DFT results

When mercury oxide (HgO) in I4/mmm is calculated with DFT (LDA), the mean atomic volume is 13.8 Å^3/atom. Experiment gives HgO (Imm2) a volume of 16.13 Å³/atom (diffraction). We ran DFT-r2SCAN on AlCr₄N₃ in P6₃/mmc and found that its mean atomic volume is 10.5 Å^3/atom. When In₆Rh₄Sc₃Zr₃ in Amm2 (at 4 GPa) is calculated with DFT-PBEsol, the mean atomic volume is 18.8 Å^3/atom. We ran DFT-HSE06 on PdNbSi in Pnma ((010)-plane biaxial strain: +1.2%) and found that its mean atomic volume is 15.1 Å^3/atom. We ran DFT-PBEsol on cubic perovskite rubidium cadmium trifluoride and found that its mean atomic volume is 17.3 Å^3/atom. We ran PET-OMat-S (machine-learned potential) on BiCu₃ in I4/mmm and found that its mean atomic volume is 16.2 Å^3/atom. We ran DFT-r2SCAN on InCdLiTe₂Se in P1 (ordered, space group P1, 56% unlike pairs) and found that its mean atomic volume is 31.5 Å^3/atom. When C₁₀H₂₂Cl₄Se₂Sn in C2/c is calculated with rVV10, the mean atomic volume is 11.4 Å^3/atom. In the lab, it shows a volume of 11.67 Å³/atom (120 K, diffraction).